Computed values

Pd3Cd3As2 [#6] was studied in PBEsol, where its total density of states (TDOS) at E_F equals 0.403 states/eV per atom. Experiment gives AuZn (Pm-3m) at ambient pressure a volume of 15.48 Å³/atom (diffraction). Within PBE, B2 AuZn [#221] (external pressure of 4 GPa) is found to have a volume per atom of 15.6 Å³/atom. ZnPbO2 [#99] was studied in HSE06@PBE, where its theoretical band-gap energy equals 1.95 eV. SrCr2O5 [#12] was studied in PBE+U, where its cell parameter a equals 16.49 Å, its lattice parameter b equals 3.836 Å, its lattice parameter c equals 9.418 Å and its lattice angle β of the conventional cell equals 101.7 degrees. antiperovskite Fe3RhN [Pm-3m] (+1% biaxial strain in the (001) plane) was studied in MACE-MPA-0 (machine-learned potential), where its volume per atom equals 11.6 Å³/atom. PtCu [#123] was studied in MEAM (force field) (remark: without LO-TO splitting), where its highest phonon wavenumber at q = 0 (without LO–TO splitting) equals 186 cm-1. Within SevenNet-0 (machine-learned potential), Ba3Mg2HgB3O9F3 [R3] is found to have a K_0 of 70 GPa. Within PBE, CuInGeS4 [#82] is found to have a volume per atom of 23.2 Å³/atom. ordered ZnS0.875Se0.125 [#156] was studied in PBE (remark: doubtful: it includes the strain energy of another functional's geometry), where its ΔH_f equals -0.75 eV/atom. PbBi [Pm-3m] was studied in TPSS (remark: doubtful: it includes the strain energy of another functional's geometry), where its energy relative to the C2/m phase equals -107.3 meV per atom. Within PBE, ordered Mg0.5Zn0.5O [#160] (-4.5% isotropic strain within the (0001) plane) is found to have a volume per atom of 11.6 Å³/atom. Cd2SSe [P3m1] was studied in GW (G₀W₀@PBEsol), where its theoretical E_g (direct) equals 1.383 eV. Within PBE, YScSi2O7 [#5] (remark: doubtful) is found to have a directionally averaged hole effective mass (harmonic mean) of 2.507 m_0. ordered Ga0.5Al0.5N [#156] was studied in PBEsol (remark: without LO-TO splitting), where its highest phonon wavenumber at q = 0 (without LO–TO splitting) equals 700 cm-1. Ba2CuSe3 [#174] was studied in r2SCAN, where its cell parameter a equals 7.510 Å, its lattice parameter c equals 4.845 Å, its crystal density equals 4.036 g/cm³, its ⟨d_NN⟩ equals 2.606 Å, its shortest center-to-vertex distance in the Ba coordination polyhedron equals 3.103 Å and its distance from Ba to its farthest first-shell neighbor equals 3.283 Å. VNbO5 [#6] was studied in PBEsol, where its shortest center-to-vertex distance in the Nb coordination polyhedron equals 1.877 Å and its distance from Nb to its farthest first-shell neighbor equals 2.103 Å. Within PET-OMat-S (machine-learned potential), Co3Ag3Sn2 [#25] (+2% isotropic strain within the (100) plane) is found to have a volume per atom of 16.6 Å³/atom. Ru2CuNi [#47] (+3% isotropic strain within the (001) plane) was studied in PBEsol, where its density of states within about 0.2 eV of the Fermi energy equals 1.094 states/eV per atom, its Fermi velocity averaged over the Fermi surface equals 3.445 10⁵ m/s, its elastic strain energy equals 15.45 meV per atom and its mean in-plane normal stress in the tension-positive convention equals 7.621 GPa. Hf2TiVO8 [Cm] (-2% biaxial strain in the (100) plane) was studied in PBEsol, where its maximum local spin moment equals 0.715 Bohr magnetons, its elastic strain energy equals 8.586 meV per atom and its mean in-plane normal stress in the tension-positive convention equals -5.367 GPa. SnGeSiN4 [#24] was studied in PBEsol (remark: doubtful), where its ΔH_f equals -0.37 eV/atom. cubic BaSnO3 [#221] (under uniaxial strain of -0.5% in the [001] direction) was studied in r2SCAN, where its elastic strain energy equals 0.332 meV per atom and its longitudinal stress in uniaxial tension (+) or compression (−) equals -1.283 GPa. Within MS2, Ca2FeMoBi4 [#115] (external pressure of 6 GPa) is found to have a theoretical band-gap energy of 0.00 eV. Within r2SCAN, Ti2RuFe [P4/mmm] (remark: doubtful) is found to have a density of states within about 0.2 eV of the Fermi energy of 0.243 states/eV per atom. Within PBEsol, BiAsSe2Te [#160] is found to have an average electron effective mass of 0.11 m_0.